First-principles data

NaCuO2 (C2/m) by HSE06 => volume 11.6 Å³ per atom; vs experimental value: volume 11.45 Å³/atom (diffraction)
KH2PO4 (I4cm) by r2SCAN+rVV10 => density 2.26 g/cm³, cohesive energy 4.52 eV/atom; vs experimental value: KH2PO4 (tetragonal, I-42d): density 2.338 g/cm³ (single crystal)
Ag3Hg2GaO2 (P-3m1) by r²SCAN => volume 15.7 Å³ per atom
NaGaI3Br (P212121) by r2SCAN+rVV10 => magnetic moment 0.00 μB per atom